Simulation summary

## In2Al5P4Sb3 (space group Cm), neutral vacant P site (site 2 of 4), 70-atom cell, from the pure elements
DFT-PBEsol results
defect formation energy: 3.1 eV

## W2CoNi (space group C2/m)
DFT-PBEsol results
bulk modulus: 275 GPa

## linzhiite (iron disilicide), Be atom occupying a Si lattice site, 1 in 16
HISS results
density of states within about 0.4 eV of the Fermi level: 0.116 states/eV per atom

## W2Mo2Co (space group Cm), (010) slab, 7.8 Å film
DFT-r2SCAN results
work function: 3.8 eV

## Au4ZnGe (space group Fddd), (010) slab, 6.7 Å film
DFT-PBEsol results
mean distance to the nearest neighbour: 2.676 Å
distance between the film's outermost nuclei: 4.676 Å
shortest distance between two atoms: 2.667 Å

## WGeAs (space group C2/m), (010) slab, 9.8 Å film
optB88-vdW results
work function: 5.0 eV

## TiSiGe (space group Fdd2)
DFT-r2SCAN results
energy of formation: -0.4 eV per atom

## Ni5Cu3In4 (space group P3m1), Au atom occupying a Cu lattice site (next to 5 In and 9 Ni), 1 in 9
HSEsol results
density of states within about 0.4 eV of the Fermi level: 0.367 states/eV per atom

## Mn2AuS4 (space group Fd-3m), neutral Mn on the Au site, 28-atom cell, from the pure elements
PET-OMat-S (machine-learned potential) results
defect formation energy: -0.9 eV

## In7N2PAs4 (space group Imm2), neutral vacant In site (site 5 of 7), 28-atom cell
DFT-HSE06 results
remark: doubtful: a missing or small moment may come from starting with too little spin, or none
net spin moment of the cell: 0.000 μB
largest spin moment on one atom: 0.000 μB

## HfPd9Sn2 (space group P4/mmm), neutral Hf-on-Pd antisite (site 1 of 4), 24-atom cell
DFT-HSE06 results
density of states within about 0.4 eV of the Fermi level: 0.346 states/eV per atom

## Mn2AlSi (space group P4/mmm), Sb atom occupying a Si lattice site, 1 in 8
DFT-r2SCAN results
density of states within about 0.4 eV of the Fermi level: 0.750 states/eV per atom
spin polarisation near the Fermi level: -77.71 %
net spin moment of the cell: 20.84 μB
largest spin moment on one atom: 1.577 μB

## hexagonal gadolinium(III) oxide (space group P-3m1)
DFT-r2SCAN results
net spin moment of the cell: 84 μB
largest spin moment on one atom: 6.906 μB

## CaPd2Ga3 (space group P6/mmm), Ta atom occupying a Ca lattice site, 1 in 6
DFT-PBEsol results
substitution energy: 2.2 eV

## CaSc4Ni5 (space group P4/mmm), (110) slab, 4.5 Å film
DFT-r2SCAN results
density of states within about 0.2 eV of the Fermi level: 0.777 states/eV per atom

## Sr2CuGaO3S (space group P4/nmm), (100) slab, 9.6 Å film
DFT-HSE06 results
theoretical smallest direct gap: 1.121 eV
expt.: bulk Sr2CuGaO3S (P4/nmm): band gap 2.43 eV (powder, diffuse reflectance)

## GaAlS3, two-dimensional crystal
DFT-PBEsol results
theoretical widest gap near the Fermi level: 2.823 eV
theoretical gap between filled and empty levels: 2.823 eV

## LaIrAl (space group P-62m), (10-10) slab, 6.1 Å film
TM results
density of states within about 0.2 eV of the Fermi level: 0.571 states/eV per atom

## anti-bixbyite trimagnesium dinitride, Na atom occupying a Mg lattice site, 1 in 24
DFT-r2SCAN results
theoretical widest gap near the Fermi level: 1.912 eV
theoretical gap between filled and empty levels: 0.031 eV
expt.: undoped Mg3N2 (Ia-3): band gap 2.8 eV

## Al2Si2S5O (space group Cm)
DFT-PBEsol results
energy of formation: -1.1 eV per atom

## ZrNiSi (space group P4/nmm), (001) surface, 12.7 Å film
DFT (LDA) results
density of states within about 0.2 eV of the Fermi level: 0.582 states/eV per atom

## ordered RuCl2.5I0.5 (space group Amm2), neutral vacant Cl site (site 3 of 3), 32-atom cell, from the pure elements
DFT-r2SCAN results
remark: doubtful: it includes the strain energy of another functional's geometry
defect formation energy: 2.4 eV

## HfMn2 (space group P63/mmc), (10-10) slab, 12.6 Å film
SevenNet-0 (machine-learned potential) results
surface energy: 2.0 J/m²

## YHfN2 (space group R-3m)
SevenNet-0 (machine-learned potential) results
elastic constant C44: 101.3 GPa
Poisson's ratio (Hill average): 0.266
longitudinal speed of sound in a polycrystal: 5.649 km/s
transverse speed of sound in a polycrystal: 3.189 km/s
elastic Debye temperature: 448.7 K

## Sn5S6 (space group C2/m), (110) surface, 11.8 Å film
r2SCAN+D3(BJ) results
remark: doubtful: the cells may differ in a second way, such as a distortion that only some of them made, so their differences needn't come from the stated change
electron affinity: 4.3 eV

## CoCu6Al3 (space group P3m1)
DFT-r2SCAN results
density of states within about 0.4 eV of the Fermi level: 0.338 states/eV per atom
spin polarisation near the Fermi level: -16.24 %
largest spin moment on one atom: 1.442 μB

## SrCaNH (space group Imma)
DFT (LDA) results
shear modulus (Hill average): 43.34 GPa
Young's modulus (Hill average): 104.3 GPa
Poisson's ratio (Hill average): 0.203
longitudinal speed of sound in a polycrystal: 5.735 km/s
transverse speed of sound in a polycrystal: 3.502 km/s
elastic Debye temperature: 449.9 K

## TiVO4 (space group P21/m), (010) slab, 11.0 Å film
DFT-r2SCAN results
largest spin moment on one atom: 1.220 μB

## Nb3V8Ru (space group R3m), Ta substituting for Nb (next to 3 Nb, 1 Ru and 12 V), 16.7% Ta
DFT-HSE06 results
density of states within about 0.4 eV of the Fermi level: 0.468 states/eV per atom

## CrSeI (space group Pmmn), two-dimensional crystal, 1 layer
r2SCAN+rVV10 results
mean distance to the nearest neighbour: 2.592 Å
height between the outermost atoms: 6.045 Å
lattice constant a: 3.770 Å
lattice constant b: 4.987 Å

## ZrIr2Co (space group C2/m)
PET-OMat-S (machine-learned potential) results
shear modulus (Hill average): 133.8 GPa
Young's modulus (Hill average): 337.4 GPa
elastic constant C11: 364.2 GPa
elastic constant C12: 162.2 GPa
elastic constant C13: 177.4 GPa
elastic constant C33: 354.9 GPa

## TlCrVI6 (space group P312), (11-20) surface, 3.5 Å film
DFT-PBEsol results
net moment: 0.7 μB per atom